## Pt₃Rb₂S₄ in Fmmm, orthorhombic
GW (G₀W₀@PBE) results
calculated energy gap: 2.36 eV

## Nb5Mo4 in P-3m1
DFT-HSE06 results
formation energy: -0.14 eV per atom

## AgCN (silver(I) cyanide) in R3m, rhombohedral
HSE06+D3 results
volume per atom: 20.1 Å³/atom

## Ag4WO5 in I4/m, -2% biaxial strain in the (001) plane
DFT-r2SCAN results
volume per atom: 13.4 Å³/atom

## MnCsC₃N₃ in Fm3̄m, cubic, uniaxial [111] strain of -2.25%, laterally clamped
DFT-r2SCAN results
electronic DOS in a window of about ±0.4 eV centered on the Fermi energy: 0.210 states/eV per atom
spin polarization near the Fermi level: -100 %
maximum spin magnetic moment on a single atom: 1.482 μB

## ordered ZnAs₀.₇₅P₁.₂₅ in P1, triclinic
revM06 results
calculated energy gap: 3.32 eV

## AlAgPtRh in F4̄3m, cubic
DFT (LDA) results
volume per atom: 14.5 Å³/atom

## LaHBrI in P3̄m1, trigonal, using the YHBrI cell parameters
MS-B86bl results
calculated direct band gap: 3.111 eV

## ScCsH₂P₂O₈ in P2₁/c, monoclinic, +4.5% axial strain in the [100] direction
DFT-PBEsol results
lowest Γ-point phonon frequency excluding acoustic modes (imaginary reported as negative): 31.42 cm^-1
⟨ε_∞⟩: 2.910
directionally averaged long-wavelength refractive index: 1.706

## AgErS₂ in I4₁md, tetragonal
DFT-PBEsol results
volume per atom: 20.4 Å³/atom

## SeO₃ (selenium(VI) oxide) in Cmcm, orthorhombic, at 4 GPa
HSE06+D3 results
volume per atom: 15.9 Å³/atom
observed: SeO3 (P-421c) at ambient pressure: volume 15.32 Å³/atom (diffraction)

## IrNi3Si2 in P-6m2
TM results
electronic DOS in a window of about ±0.2 eV centered on the Fermi energy: 0.571 states/eV per atom